PbCd3S4 (lead cadmium sulfide) (Pm, no. 6) (+2.25% biaxial strain in (001), no Poisson relaxation) was studied in DFT (PBEsol), where its harmonic mean of the directional hole effective masses equals 0.835 m_e, its strain energy equals 8.474 meV atom⁻¹ and its mean in-plane stress σ∥ (positive = tensile) equals 2.399 GPa.
In3PAs2 (Pm, no. 6) (ordered Pm structure with 50% unlike-atom pairs) was studied in hybrid DFT (HSE06), where its theoretical bandgap energy equals 0.65 eV. In the lab, In3PAs2 (alloy, F-43m) shows a band gap of 0.7 eV (0 K, transmission edge and photoluminescence).